Calculated properties

monoclinic La2Zr3N6 (C2/m, No. 12) was studied in DFT (r2SCAN), where its density ρ equals 6.23 g cm⁻³, its energy above the lowest-energy combination of other phases equals 72 meV/atom and its E_coh per atom equals 6.56 eV atom⁻¹. Within DFT (r2SCAN), Tl4Zr3O12 (P-1) is found to have a cell volume per atom of 13.4 A^3/atom. TlPa3O8 (P-3m1) was studied in r2SCAN+rVV10, where its compression modulus equals 116 GPa. When GeS (orthorhombic) is measured, the band gap is 1.6 eV (indirect). Within r2SCAN+rVV10, GeS (P3m1) is found to have a theoretical energy band gap of 0.17 eV. triclinic GdCuMg2(BF4)8 (P-1, No. 2) was studied in r2SCAN+rVV10 (remark: the magnetic order is undecided), where its net magnetic moment μ equals 0.16 μB per atom. InSn2Sb (I-42d) was studied in r2SCAN+rVV10, where its density ρ equals 5.59 g cm⁻³, its energy above the lowest-energy combination of other phases equals 114 meV/atom, its E_coh per atom equals 3.08 eV atom⁻¹ and its N(E_F) equals 0.01 per eV per atom. Within DFT (r2SCAN), the (10-10) surface of GeSi2N4 (P63/m) is found to have an ionization potential (IP) of 5.34 eV. Within DFT (r2SCAN), triclinic Ni16Si8C (P-1, No. 2) (nonmagnetic calculation) is found to have a cell volume per atom of 10.6 A^3/atom. tetragonal Nb4BS4 (I4/mcm, No. 140) was studied in DFT (r2SCAN), where its cell volume per atom equals 26.5 A^3/atom. Within DFT (r2SCAN), rhombohedral NaDyO2 (R-3m, No. 166) is found to have a cell volume per atom of 13.7 A^3/atom. hexagonal WCo7 (P-6m2, No. 187) was studied in DFT (r2SCAN), where its density ρ equals 11.17 g cm⁻³, its energy above the lowest-energy combination of other phases equals 161 meV/atom, its E_coh per atom equals 4.97 eV atom⁻¹ and its N(E_F) equals 0.96 per eV per atom. Ge4TeSe3 (P3m1) was studied in DFT (r2SCAN), where its cell volume per atom equals 26.2 A^3/atom. Within DFT (r2SCAN), hexagonal Ti2TaCN2 (P63/mmc, No. 194) is found to have a cell volume per atom of 10.1 A^3/atom. orthorhombic MgAlGe (Pnma, No. 62) was studied in DFT (r2SCAN), where its density ρ equals 3.74 g cm⁻³, its energy above the lowest-energy combination of other phases equals 111 meV/atom, its E_coh per atom equals 3.14 eV atom⁻¹ and its N(E_F) equals 0.24 per eV per atom. Experiment gives Co2HfGa (Fm-3m) a saturation moment per atom of 0.15 μB. Within DFT (r2SCAN), Co2HfGa (Fm-3m) is found to have a max. atomic moment of 1.21 μ_B, a J_s of 0.00 T, an absolute value of the spin polarization at E_F of 0.00 % and an energy of the lowest non-ferromagnetic order relative to the ferromagnetic state of -54 meV per magnetic atom. Within DFT (r2SCAN), triclinic Co2Ni13 (P-1, No. 2) is found to have an E_form of 0.00 eV atom⁻¹. A (011) slab of monoclinic calcium ferrate(IV) was studied in DFT (r2SCAN), where its work function φ equals 5.43 eV. cubic TlPd3O4 (Fm-3m, No. 225) was studied in DFT (r2SCAN), where its theoretical energy band gap equals 1.41 eV. In the lab, Cu2SO4 (Fddd) shows a density of 3.605 g/cm³. tetragonal Cu2SO4 (cuprous sulfate) (I41/a, No. 88) was studied in r2SCAN+U+rVV10, where its density ρ equals 3.77 g cm⁻³. Within DFT (r2SCAN), a (112) slab of tetragonal ZrSb2 (zirconium diantimonide) (I4/mcm, No. 140) is found to have a work function φ of 4.48 eV. monoclinic Ga2SiO5 (P21/m, No. 11) was studied in hybrid DFT (HSE06), where its cell volume per atom equals 11.9 A^3/atom. Within DFT (r2SCAN), LaZrN2 (R-3m) is found to have a density ρ of 7.33 g cm⁻³, an energy above the lowest-energy combination of other phases of -18 meV/atom, an E_coh per atom of 6.56 eV atom⁻¹ and a N(E_F) of 0.27 per eV per atom. Within DFT (r2SCAN), tetragonal Rb2NaNbF6 (I4/mmm, No. 139) (remark: the magnetic order is undecided) is found to have a net magnetic moment μ of 0.20 μB per atom. Within r2SCAN+U, LiFeO2 (Pnma) is found to have a cell volume per atom of 8.9 A^3/atom.